Calculated properties

## Zn7S6Se (R3m)
GGA-PBEsol results
remark: doubtful
c-axis phonon thermal conductivity κph at room temperature: 17.94 W/m·K

## 2H-WSe2 (P63/mmc), +4.5% shear strain between [11-20] and [0001]
rVV10 results
remark: doubtful: two programs disagree under rVV10
c-axis phonon thermal conductivity κph at room temperature: 1.927 W/m·K
measured: unstrained WSe2 (P63/mmc): thermal conductivity = 2.45 W/(m K) (along c, 295 K, time-domain thermoreflectance)

## Sr2SCl2 (R-3m)
r²SCAN+D3(BJ) results
remark: doubtful
c-axis phonon thermal conductivity κph at room temperature: 1.052 W/m·K

## MgZn5Te6 (P3m1)
r²SCAN results
remark: doubtful
c-axis phonon thermal conductivity κph at room temperature: 9.597 W/m·K